First-principles data

K4BeP2 [R-3m] by r²SCAN => volume 32 Å³/atom; vs lab value: volume 32.36 Å³/atom (diffraction)
SiTeSe [P2_1/c] by HSE06 with spin-orbit coupling => calculated band gap 2.0 eV
Zr6RuOs2(001) [I4/mmm] by r²SCAN => surface energy 1.6 J/m2
Zn15In2P12 [F222] by r²SCAN => calculated least direct gap 0.49 eV
RaO [P63/mmc] by HSE => calculated band gap 3.3 eV
ZnIn6SiAs2Se9 [P3m1] by r²SCAN+rVV10 => formation energy -0.6 eV/atom
Zr9S [Fddd], wavelength: 633, thickness: 10 by r²SCAN => yellowness b* 1, chroma C* 2, share of sunlight that a flat surface absorbs 38 %, transmittance of daylight through a film 10 nm thick 21 %, width of the hyperbolic range of photon energy 0.00 eV, contrast of the reflectance between polarisations at 633 nm 2 points
CuBe2BS4 [Pmn21], temperature: 300 by r²SCAN => lattice thermal conductivity along c at 300 K by the Boltzmann equation in r2SCAN 19.55 W/(m K)
Li2ZnGeSe4 [I-4] by GGA-PBEsol => shear modulus 16 GPa, Young's modulus 41 GPa
GeAs [R3m] by r²SCAN+rVV10 => net magnetic moment 0.0 μB/atom
Nd3ScBi5 [P63/mcm], (10-10) surface by r²SCAN+rVV10 => surface energy 0.7 J/m2
Cs2Zn3Te4(001) [Ibam] by r²SCAN => surface energy 0.2 J/m2
Lu2Sc4SiS5 [Cmcm] by r²SCAN, from the optical spectrum => plasma energy of the free electrons 3.49 eV
CuFe2S3 [Cmc21] by r²SCAN => volume 18 Å³/atom; vs lab value: CuFe2S3 (Pnma): volume 18.59 Å³/atom (diffraction)
GaZr2NbO8 [I-42m], (103) surface by r²SCAN => surface energy 1.3 J/m2
ScMgRuSb(310) [F-43m] by r²SCAN => surface energy 0.8 J/m2